HSE06@PBE predicts that a nanosheet of HgGeCl$_{6}$ has an ionization potential of 8.42 eV.
GGA-PBEsol predicts that a nitrogen substitutional on selenium (site 2 of 5) in Zn$_{6}$SSe$_{5}$ (space group No. 1) (sublattice concentration 1/10) has a computed largest energy gap near the Fermi level of 1.250 eV and a computed HOMO-LUMO gap of 0.000 eV.
r²SCAN predicts that the (100) surface of KAuS (space group Cmcm) (9.4 Å film) has a specific surface energy of 0.23 J/m².
r²SCAN predicts that the 4H-Ge(0001) surface (space group No. 194) (13.4 Å thick hydrogen-passivated film) has an E$_{vac}$ − E$_{CBM}$ of 3.89 eV.
GGA-PBEsol gives NaAgCo2O4 (space group C2/m) a cell parameter a of 11.14 Å, a lattice parameter b of 2.866 Å, a c lattice constant of 5.002 Å, a volumetric mass density of 6.609 g/cc, a ⟨d$_{NN}$⟩ of 2.033 Å and an interaxial angle β in the conventional cell of 100.4 degrees.
Experiment gives undoped Zn2TiO4 (cubic inverse spinel, Fd-3m) an optical gap of 3.44 eV (direct Tauc plot, phase assigned within multiphase powder, diffuse reflectance Tauc plot). LDA+U gives an aluminum substitutional on zinc (4-fold site) in ordered inverse spinel Zn$_{2}$TiO$_{4}$ (sublattice concentration 1/8) a computed largest energy gap near the Fermi level of 2.116 eV and a computed HOMO-LUMO gap of 0.329 eV.
revPBE gives the (0001) surface of corundum-type Ti2O3 (space group R-3c) (4.7 Å film) a density of electronic states g(E) within roughly 0.2 eV on either side of the Fermi level of 0.661 states/eV per atom.
GGA-PBEsol predicts that Ni$_{2}$GeSi (space group No. 25) has a cell parameter a of 3.157 Å, a lattice parameter b of 3.225 Å, a c lattice constant of 4.756 Å, a volumetric mass density of 7.482 g/cc, a ⟨d$_{NN}$⟩ of 2.343 Å and a minimum atomic pair distance r$_{min}$ of 2.313 Å.
r²SCAN gives a neutral missing chromium atom (site 3 of 4) in Cr$_{4}$S$_{3}$Se$_{3}$ (space group No. 146) (30 atoms/cell) an average nearest-neighbor outward relaxation at the defect site of -0.016 Å and a displacement d$_{max}$ of the most displaced host atom of 0.202 Å.
r²SCAN predicts that an indium substitutional on tin in SnSiO$_{4}$ (space group No. 113) (sublattice concentration 1/4) has a cell parameter a of 4.474 Å, a c lattice constant of 5.967 Å, a mean distance between the dopant and its 6 nearest neighbours of 2.107 Å and a relative variation of the volume per atom of 1.082 %.
GGA-PBEsol gives NbMn (space group No. 65) (remark: without LO-TO splitting) a highest-frequency Γ mode without LO–TO splitting of 276 cm⁻¹.
rVV10 gives Sn2PbGe5Te2Se6 (space group Cm) a volumetric mass density of 5.661 g/cc, a ⟨d$_{NN}$⟩ of 2.698 Å, a cell parameter a of 9.360 Å, a lattice parameter b of 8.260 Å, a c lattice constant of 12.54 Å and an interaxial angle β in the conventional cell of 111.6 degrees.
PBE+D3(BJ) predicts that neutral sulfur on the selenium site (site 1 of 2) in InGa$_{3}$Se$_{2}$S$_{2}$ (space group No. 156) (32 atoms/cell) has an average nearest-neighbor outward relaxation at the defect site of -0.036 Å and a displacement d$_{max}$ of the most displaced host atom of 0.036 Å.
HSE gives a nanosheet of MgFeClI$_{2}$Br (remark: doubtful) an E$_{vac}$ − E$_{CBM}$ of 3.98 eV.
GGA-PBE predicts that the Hf$_{2}$TiCN$_{2}$(010) surface (space group No. 44) (t$_{film}$ = 9.0 Å) has a density of electronic states g(E) within roughly 0.2 eV on either side of the Fermi level of 0.288 states/eV per atom.
Experimentally, WSSe (R3m) has an optical gap of 1.84 eV (film, 1 layer, photoluminescence band centre). LDA predicts that WSSe (space group No. 160) has a computed VBM–CBM gap of 0.80 eV.